With GGA-PBEsol, we obtain for rhombohedral perovskite AlBiO3 (under uniaxial strain of -2.4% in the [0001] direction) a mean atomic volume of 10.9 Å^3/atom.

Calculations on palladium nickel telluride (PdNiTe4) (space group P2/m) (+1.5% (001) biaxial strain) with vdW-DF-C09 yield a mean atomic volume of 23.9 Å^3/atom.

When unstrained NdS (Fm-3m) is measured, the volume is 23.33 Å³/atom (diffraction). Calculations on NdS (space group Fm-3m) (+1% biaxial strain in the (001) plane) with PET-OMat-S (machine-learned potential) yield a mean atomic volume of 24.2 Å^3/atom.

With PET-OMat-S (machine-learned potential), we obtain for PbSb (space group Fm-3m) a mean atomic volume of 32.3 Å^3/atom.

Calculations on Mo2S3Se (space group P3m1) (under uniaxial strain of -1.5% in the [1-100] direction) with MACE-MPA-0+D3(BJ) (machine-learned potential) yield a mean atomic volume of 18.2 Å^3/atom.

With SevenNet-0 (machine-learned potential), we obtain for Pb2ZrTiO6 (space group Pmm2) (-0.75% biaxial strain in the (001) plane) a mean atomic volume of 14.5 Å^3/atom.

Measurements on unstrained Fe2O3 (C2/c) find a volume of 10.07 Å³/atom (293 K, diffraction). With rigid-ion Morse (force field), we obtain for Fe2O3 (space group R-3c) (-1.5% biaxial strain in the (0001) plane) a mean atomic volume of 9.3 Å^3/atom.

Calculations on Al2Sc2GaYN6 (space group C2) with GGA-PBE yield a mean atomic volume of 10.9 Å^3/atom.

Calculations on hafnium titanium niobium nitride (HfTiNbN3) (space group P3m1) (-2.4% (0001) biaxial strain) with PET-MAD-S 1.6 (machine-learned potential) yield a mean atomic volume of 10.4 Å^3/atom.

Calculations on Mg2Zn3O5 (space group R3m) (+0.8% biaxial strain in the (0001) plane) with PET-OMat-S (machine-learned potential) yield a mean atomic volume of 12.5 Å^3/atom.

Calculations on iron silicide (Fe2Si3) (space group P-4c2) with GGA-PBEsol yield a mean atomic volume of 11.7 Å^3/atom.

Calculations on Li3Nb2Ir3B (space group R3m) with PET-OMat-S (machine-learned potential) yield a mean atomic volume of 13.2 Å^3/atom.

With GGA-PBE, we obtain for Hf5CN4 (space group R-3m) a mean atomic volume of 11.8 Å^3/atom.

As measured, Te (P3121) has a volume of 33.77 Å³/atom (diffraction). Calculations on trigonal tellurium with rSCAN (remark: doubtful: it relaxed to a cell whose proportions differ from the given one's by over 8%) yield a mean atomic volume of 36.0 Å^3/atom.

With MACE-MPA-0 (machine-learned potential), we obtain for Mg6SnZnSe8 (space group C2/m) (-2% biaxial strain in the (001) plane) a mean atomic volume of 21.1 Å^3/atom.

In the lab, In (I4/mmm) shows a volume of 25.49 Å³/atom (diffraction). With PET-MAD-S 1.6 (machine-learned potential), we obtain for In (space group C2/m) (remark: doubtful: it relaxed to a cell whose proportions differ from the given one's by over 8%) a mean atomic volume of 26.5 Å^3/atom.

With GGA-PBEsol, we obtain for In2CdGeO6 (space group R3) a mean atomic volume of 12.1 Å^3/atom.

In experiments on BP (F-43m), the volume is 11.77 Å³/atom (diffraction). With GGA-PBEsol, we obtain for boron monophosphide (space group P63/mmc) a mean atomic volume of 10.1 Å^3/atom.

Calculations on NbMoS4 (space group R3m) (+0.8% uniaxial strain along [1-100]) with PBE+D3(BJ) yield a mean atomic volume of 17.7 Å^3/atom.

With CHGNet 0.3.0 (machine-learned potential), we obtain for VRuO4 (space group Cmmm) (remark: doubtful: it relaxed to a cell whose proportions differ from the given one's by over 8%) a mean atomic volume of 10.7 Å^3/atom.

With SevenNet-l3i5 (machine-learned potential), we obtain for AlCdS2Cl (space group P2/m) (at a pressure of 3 GPa) a mean atomic volume of 21.9 Å^3/atom.

When WN (P-6m2) is measured, the volume is 10.23 Å³/atom (diffraction). With AM05, we obtain for δ-tungsten mononitride (space group P-6m2) a mean atomic volume of 10.1 Å^3/atom.

Calculations on AlBN2 (space group Pm) (-1.2% (001) biaxial strain) with DFT-LDA (remark: doubtful: it relaxed to a cell whose proportions differ from the given one's by over 8%) yield a mean atomic volume of 8.4 Å^3/atom.

Experimentally, MnS2 (Pa-3) has a volume of 18.76 Å³/atom (diffraction). With GGA-PBEsol, we obtain for manganese disulphide (space group Fd-3m) a mean atomic volume of 17.1 Å^3/atom.